First-principles data

| crystal | symmetry | case | functional | result | measured |
|---|---|---|---|---|---|
| VW2CN2 | Cm | -3% biaxial strain in the (010) plane | DFT (PBEsol) | lattice constant a 7.172 Å; lattice constant b 2.893 Å; lattice constant c 5.453 Å; density 13.78 g/cm³; mean distance to the nearest neighbour 2.071 Å; shortest distance from C to its first shell of neighbours 2.075 Å | - |
| ordered Hf0.75Zr0.25O2 | Amm2, no. 38 | under uniaxial strain of +1% in the [001] direction | DFT (PBE) | lattice constant a 3.595 Å; lattice constant b 7.186 Å; lattice constant c 10.59 Å; density 9.164 g/cm³; mean distance to the nearest neighbour 2.062 Å; shortest distance from O to its first shell of neighbours 2.057 Å | - |
| TaRu | P4/mmm | - | DFT (PBEsol) | lattice constant a 3.020 Å; lattice constant c 3.390 Å; density 15.15 g/cm³; mean distance to the nearest neighbour 2.726 Å; shortest distance from Ru to its first shell of neighbours 2.726 Å; longest distance from Ru to its first shell of neighbours 3.390 Å | a = 3.02, c = 3.37 Å (diffraction), density = 14.83 g/cm³ (L1_0) |
| CdSnHg2Se4 (cadmium tin mercury selenide) | Pmmm, no. 47 | -1.5% biaxial strain parallel to (001) | DFT (PBEsol) | lattice constant a 4.003 Å; lattice constant b 5.636 Å; lattice constant c 8.203 Å; density 8.508 g/cm³; mean distance to the nearest neighbour 2.818 Å; shortest distance from Se to its first shell of neighbours 2.818 Å | - |